First-principles data

- Ag2Zn3Ga3 (space group R32): SG4 average volume per atom 15.8 Å³ per atom
- Sn<sub>4</sub>Cu<sub>3</sub>Au (space group P-3m1, trigonal), -0.5% uniaxial strain parallel to [11-20]: PET-MAD-S 1.6 (machine-learned potential) average volume per atom 19.7 Å³ per atom
- Pt<sub>3</sub>SSe<sub>5</sub> (space group P31m, trigonal), +1.5% uniaxial strain parallel to [11-20]: r2SCAN+D3(BJ) average volume per atom 20.6 Å³ per atom
- Zn<sub>3</sub>PbS<sub>2</sub>Se<sub>2</sub> (space group Cmm2, orthorhombic): DFT (PBEsol) average volume per atom 23.2 Å³ per atom
- LaAlSe3 (space group Pm-3m): DFT (PBEsol) average volume per atom 23.2 Å³ per atom
- Zn<sub>8</sub>S<sub>5</sub>Se<sub>2</sub>Te (space group P3m1, trigonal), +1.5% isotropic strain within the (0001) plane: PET-OMAD-S (machine-learned potential) average volume per atom 21.4 Å³ per atom
- NiCo<sub>2</sub>Fe<sub>5</sub> (space group P4<sub>2</sub>/mmc, tetragonal): MEAM (force field) average volume per atom 11.6 Å³ per atom
- CuCa<sub>3</sub>N<sub>2</sub>O (space group P4/mmm, tetragonal), +3% uniaxial strain parallel to [001]: r2SCAN+D3(BJ) average volume per atom 14.9 Å³ per atom
- InGa5P2As4 (space group Pm): GFN1-xTB (tight binding) average volume per atom 23.6 Å³ per atom
- Pd<sub>2</sub>Y<sub>2</sub>O<sub>5</sub> (space group P4<sub>2</sub>/m, tetragonal): DFT (PBEsol) average volume per atom 12.2 Å³ per atom
- TaRb<sub>2</sub>FrTe<sub>4</sub> (space group I-42m, tetragonal): DFT (PBEsol) average volume per atom 43.8 Å³ per atom
- C<sub>8</sub>H<sub>6</sub>N<sub>2</sub>O<sub>2</sub>Te<sub>4</sub> (space group P-1, triclinic): BEEF-vdW average volume per atom 16.7 Å³ per atom
- Cd<sub>2</sub>Pb<sub>8</sub>SeS<sub>5</sub>Te<sub>4</sub> (space group Cm, monoclinic): MACE-MPA-0 (machine-learned potential) average volume per atom 29.6 Å³ per atom
- GaPt<sub>6</sub>Ge (space group I-42m, tetragonal), -1.6% isotropic strain within the (001) plane: hybrid DFT (HSE06) average volume per atom 14.8 Å³ per atom
- MgLiSeH (space group R-3m, rhombohedral): DFT (r2SCAN) average volume per atom 18.3 Å³ per atom
- Cu<sub>5</sub>Ge (space group R32, rhombohedral), +0.75% uniaxial strain parallel to [11-20]: DFT (r2SCAN) average volume per atom 12.0 Å³ per atom
- SrTa7O9 (space group P4/mmm): hybrid DFT (HSE06) average volume per atom 12.6 Å³ per atom
- PbHgAg<sub>2</sub>S<sub>2</sub>Te<sub>2</sub> (space group C2, monoclinic): DFT (PBEsol) average volume per atom 28.8 Å³ per atom
- 51R-SiC (space group R3m): DFT (PBEsol) average volume per atom 10.4 Å³ per atom; vs lab value: volume 10.34 Å³/atom (51-layer polytype, diffraction)
- Zn<sub>2</sub>Ba<sub>2</sub>Se<sub>3</sub>S (space group P1, triclinic): DFT (r2SCAN) average volume per atom 34.6 Å³ per atom
- Re<sub>4</sub>V<sub>3</sub>Si (space group Pmmm, orthorhombic): DFT (PBEsol) average volume per atom 13.4 Å³ per atom
- La<sub>2</sub>S<sub>2</sub>HF (space group P-6m2, hexagonal): DFT (r2SCAN) average volume per atom 19.0 Å³ per atom
- ZrP<sub>2</sub>O<sub>6</sub>H<sub>2</sub> (space group P-3m1, trigonal): HSE06+D3(BJ) average volume per atom 12.3 Å³ per atom; vs lab value: volume 12.89 Å³/atom (diffraction)
- SnPtY (space group F-43m, cubic): MACE-MPA-0 (machine-learned potential) average volume per atom 25.1 Å³ per atom
- Pb7STe6 (space group C2/m), -0.5% biaxial strain in the (001) plane: DFT (PBEsol) average volume per atom 31.9 Å³ per atom
- YAlN2 (space group C2/m): DFT (r2SCAN) average volume per atom 12.0 Å³ per atom
- Ta2O5 (space group C2/m), at 3 GPa: TM average volume per atom 13.4 Å³ per atom; vs lab value: Ta2O5 (Pmmm) at ambient pressure: volume 12.73 Å³/atom (diffraction)
- SrGeS<sub>3</sub> (space group Pm-3m, cubic): MACE-MPA-0 (machine-learned potential) average volume per atom 22.3 Å³ per atom
- C2Fe2Sm (space group I4/mmm, No. 139): hybrid DFT (HSE06) average volume per atom 11.6 Å³ per atom
- Pd<sub>5</sub>Co<sub>2</sub>Fe (space group Cmmm, orthorhombic): SevenNet-0 (machine-learned potential) average volume per atom 14.2 Å³ per atom
- Ag<sub>7</sub>Co (space group Fm-3m, cubic): EAM (force field) (remark: not the ground state) average volume per atom 16.4 Å³ per atom
- NbIr<sub>2</sub>Ge<sub>2</sub> (space group I4/mmm, tetragonal): DFT (PBEsol) average volume per atom 15.9 Å³ per atom